LDA predicts that a (010) film of Bi2InSbTe6 (about 10 Å thick (on the ordered crystal's own axes), with V for the outermost Sb) has a density of states within about 0.2 eV of the Fermi level of 0.662 states/eV per atom, a spin polarisation near the Fermi level of 27.72 % and a largest spin moment on one atom of 2.303 μB.
TASK predicts that a thin (110)-oriented layer of CV2 (roughly 7 angstroms thick) has an ionization potential of 2.25 eV.
Measurements on MnFeAs (Cu2Sb type, P4/nmm) find an ordered moment of 3.6 μB (for Mn, M(II) site, mainly Mn). vdW-DF2 gives MnFeAs (space group F-43m) (remark: doubtful) a density of states within about 0.4 eV of the Fermi level of 0.784 states/eV per atom, a spin polarisation near the Fermi level of 86.66 % and a largest spin moment on one atom of 2.652 μB.
HSE06 gives the point defect In_Zn (next to 4 Te) in monoclinic ordered ZnS0.2Te0.8 (space group Cm, no. 8) (substituted fraction x = 1/25) a calculated widest gap near the Fermi level of 1.763 eV and a calculated gap between filled and empty levels of 0.000 eV.
PET-OMAD-S (machine-learned potential) predicts that monoclinic Sc2In4TeS7 (space group Pm, no. 6) (remark: doubtful: it includes the strain energy of another functional's geometry) has an energy of formation of -0.91 eV per atom.
r2SCAN gives the point defect La_V in AlB2-type VB2 (space group P6/mmm, no. 191) (substituted fraction x = 1/8) a density of states within about 0.4 eV of the Fermi level of 0.451 states/eV per atom.
LDA gives In substituting for Si in Ge11Si (space group C2) (1 in 4) (remark: doubtful: it includes the strain energy of another functional's geometry) a substitution energy of 0.60 eV.
HISS gives Pt13Ni3 (space group Amm2) (remark: doubtful: the run may have ended in a false, metastable or unconverged electronic or spin state) a density of states within about 0.4 eV of the Fermi level of 0.508 states/eV per atom, a spin polarisation near the Fermi level of -20.13 % and a largest spin moment on one atom of 1.519 μB.
r2SCAN gives orthorhombic BaSr3Pd2Ag6Ga8 (space group Fmm2, no. 42) a volume of 21.8 Å³ per atom.
HSE12s predicts that a free-standing 2D crystal of tetragonal Ca3Cu2O4Br2 (space group I4/mmm, no. 139) (1-layer slab) has a density of states within about 0.2 eV of the Fermi level of 0.109 states/eV per atom.
HSE06 predicts that orthorhombic NaBa2Sr2Ta3O12 (space group Fmmm, no. 69) has a density of 7.274 g/cm³, a mean distance to the nearest neighbour of 2.149 Å, a lattice constant a of 8.196 Å, a lattice constant b of 11.52 Å, a lattice constant c of 11.68 Å and a mean distance from Ba to its 12 nearest neighbours of 2.917 Å.
WC gives VCrFe2 (space group F-43m) a density of states within about 0.4 eV of the Fermi level of 1.077 states/eV per atom, a spin polarisation near the Fermi level of 23.42 % and a largest spin moment on one atom of 1.788 μB.
When LaN (Fm-3m) is measured, the volume is 18.30 Å³/atom (diffraction). HSE06 predicts that rock salt LaN has a volume of 18.5 Å³ per atom.
r2SCAN gives the (001) face of monoclinic Au2CuSn4 (space group C2/m, no. 12) (slab thickness = 5.9 Å) a surface energy of 0.49 J/m².
r2SCAN predicts that VAu15Cu16 (space group I4/mmm) has a density of states within about 0.4 eV of the Fermi level of 0.328 states/eV per atom, a spin polarisation near the Fermi level of 13.62 % and a largest spin moment on one atom of 2.522 μB.
r2SCAN gives the point defect Se_Te in tetragonal Co2PtTe4 (space group I4_1/amd, no. 141) (substituted fraction x = 1/16) a density of states within about 0.4 eV of the Fermi level of 0.413 states/eV per atom.
r²SCAN+D3(BJ)-ATM predicts that a free-standing 2D crystal of monoclinic Hf4ZrSTe9 (space group Cm, no. 8) (layer count 2) has a cleavage energy of 0.28 J/m².
HSE06 predicts that the point defect Hf_Ta in tetragonal TaRuPd2 (space group P4/mmm, no. 123) (substituted fraction x = 1/8) (remark: doubtful: it includes the strain energy of another functional's geometry) has a substitution energy of -0.92 eV.
r²SCAN+SOC gives the point defect Au_Mg^{0} in monoclinic Mg2Au3Ag4 (space group C2/m, no. 12) (36 atoms per supercell, pure elements as reference) (remark: doubtful: it includes the strain energy of another functional's geometry) a defect formation energy of 0.94 eV.
r2SCAN predicts that the point defect Al_Mg (12-fold site) in hexagonal SrMg6Zn4 (space group P-6m2, no. 187) (substituted fraction x = 1/18) has a substitution energy of -0.03 eV.
r²SCAN+D3(BJ)-ATM gives the (001) face of monoclinic FrCdI3 (space group C2/m, no. 12) (slab thickness = 12.2 Å) an electron affinity of 2.58 eV.
r2SCAN predicts that tetragonal Zr5Ag (space group P4/mmm, no. 123) has a density of states within about 0.2 eV of the Fermi level of 1.045 states/eV per atom.
PBEsol predicts that Ge substituting for Sn in IrSn (space group P-3m1) (1 in 18) has a density of states within about 0.4 eV of the Fermi level of 0.415 states/eV per atom.
PET-OMAD-S+D3(BJ) (machine-learned potential) predicts that triclinic H3CdSI3 (space group P1, no. 1) has a volume of 25.7 Å³ per atom.